DFT results

AlLi8 in I4/mmm, tetragonal was studied in GGA-PBEsol (remark: doubtful), where its near-Fermi-level density of states (DOS, window half-width ≈ 0.2 eV) equals 0.404 states/eV per atom.
Within HSE, Ag8W in I4/mmm, tetragonal is found to have an enthalpy of formation of 0.4 eV atom⁻¹.
Within HSE, β-Sn in I4_1/amd, tetragonal (uniaxial ε_[001] = +1%, ε⊥ = 0) (remark: without LO-TO splitting) is found to have a maximum zone-center phonon frequency (no LO-TO splitting) of 126 1/cm. Experiment gives Sn (β-Sn, I41/amd) a highest zone-centre phonon of 126.6 cm⁻¹ (Γ5 mode, zero-pressure value of fit to pressure data, Raman spectroscopy).
Within GGA-PBEsol, AgHfZr in P4/nmm, tetragonal is found to have a lowest ω_opt(Γ) (< 0 if imaginary) of 58.58 1/cm, a phonon-limited basal-plane resistivity at 300 K of 36.78 uOhm cm, a ρc (phonon-limited, 300 K) of 54.09 uOhm cm, an electron-phonon coupling constant λ of 0.698 and a 300 K electron mean free path of 4.051 nm.
GaAl3N2As2 in P3m1 was studied in RPA@r2SCAN, where its enthalpy of formation equals -0.5 eV atom⁻¹.
BaSb2O6 in P4/mmm, tetragonal (under biaxial strain of -1% in the (001) plane) was studied in HSE, where its volume per atom equals 14 Å3/atom. Experimentally, unstrained BaSb2O6 (P-31m) has a volume of 15.59 Å³/atom (294 K, diffraction).
Within LDA, AlMg3 in Pm-3m, cubic (remark: doubtful) is found to have a ⟨vF⟩ of 10.20 10⁵ m/s.
Within r²SCAN, Zn3SSeTe in Cm, monoclinic (+3.38% [001]/[010] shear strain) is found to have a static k value of 10.
GaMg2PN4 in Pmn2_1, orthorhombic was studied in PET-OMat-S (machine-learned potential), where its enthalpy of formation equals -0.8 eV atom⁻¹.
Mo2RhC in P63/mmc was studied in HSEsol+SOC, where its theoretical bandgap energy equals 0.0 eV.
Within GGA-PBEsol, MgLaNS in P4/mmm is found to have a single-crystal elastic constant C33 of 154.6 GPa, a single-crystal elastic constant C44 of 42.36 GPa, a Poisson's ratio νH in the Hill approximation of 0.256, a polycrystalline longitudinal sound velocity of 6.105 km s⁻¹, a S-wave velocity of the polycrystalline material of 3.497 km s⁻¹ and a Debye temperature (elastic) of 436.3 K.
Within r²SCAN, SnInAu in P4_2/mmc, tetragonal is found to have an enthalpy of formation of -0.2 eV atom⁻¹.